DFT results

formula  symmetry  case  measured  functional  remark  result
ordered SnS₁.₂₅Te₀.₇₅  R3m, No. 160  -  -  r2SCAN meta-GGA  -  formation enthalpy -0.33 eV per atom
δ-GaSe  -  2D sheet, 1-layer-thick film  GaSe (P63mc): band gap 3.5 eV (film, 1 layer, 77 K, scanning tunnelling spectroscopy)  PBE0@PBE  -  calculated band gap Eg 3.62 eV
Ge3Si  R-3m  neutral Li interstitial, 32-atom cell, Ge-rich  -  SevenNet-l3i5 (machine-learned potential)  -  defect formation energy -0.17 eV
ordered Mo₀.₅W₀.₅O₃  P4mm, No. 99  P replacing O (P(O)) (next to 1 W), 4.17% P doping, +1.5% biaxial strain in the (001) plane  -  DFT (PBEsol)  -  cell length a 5.384 Å; unit cell dimension c 4.253 Å; average distance from the dopant site to its nearest neighbor 2.379 Å; per-atom volume change ΔV/V0 8.547 %
ordered Cs₀.₂₅Rb₀.₇₅H  Pm3̄m, No. 221  -  -  DFT (PBE)  doubtful: it includes the strain energy of another functional's geometry  formation enthalpy -0.15 eV per atom
WC-type VN  -  -  -  DFT (PBEsol)  doubtful  average DOS within approximately ±0.2 eV of the Fermi level 0.153 states/eV per atom
ordered W₀.₅Mo₀.₅Al₅  P312, No. 149  Zn replacing Al (Zn(Al)) (site 4 of 5), 1/30 substitution  -  DFT (PBE)  -  substitution energy E_sub 0.52 eV
NaAgO  I4/mmm, No. 139  neutral antisite Ag on the Na sublattice (Ag(Na)), supercell of 36 atoms  -  DFT (PBEsol)  -  calculated maximum gap around the Fermi energy 1.202 eV; calculated energy separation between the highest filled and lowest empty states 1.202 eV
LiSbSe2  P21/m  (010) surface, 14.4 Å film  -  DFT (PBE)  -  ionization energy 4.91 eV
anti-PbCl2-type Rb₂S  -  -  Rb2S (Fm-3m): formation enthalpy -362 kJ/mol (298 K, thermochemical tables)  PET-OMat-S (machine-learned potential)  -  formation enthalpy -0.98 eV per atom
HfWO4  Cmmm  (010) surface, 10.4 Å film  -  DFT (PBEsol)  -  surface energy γ 1.04 J/m2
AlCu  -  (112̄0) surface slab, slab thickness ca. 8 Å, Miller indices {110} referred to the underlying cubic lattice  -  r2SCAN meta-GGA  -  vacuum work function 4.54 eV
Rh  -  (111) surface slab, approx. thickness 11 Å, Pt instead of the outermost Rh  -  DFT-LDA  -  average DOS within approximately ±0.2 eV of the Fermi level 1.245 states/eV per atom
C54-TiSi₂  -  (001) surface plane, 4.3 Å slab  -  PET-MAD-S 1.6 (machine-learned potential)  -  surface energy γ 1.93 J/m2
Ba4Zr2HfPbO12  I4/mmm  -  -  HSE06@PBE  -  calculated band gap Eg 4.20 eV
CoNi3Si8  Pmmm  neutral Ni vacancy (site 2 of 2), 24-atom cell, from the pure elements  -  DFT (PBE)  doubtful: it includes the strain energy of another functional's geometry  defect formation energy 2.30 eV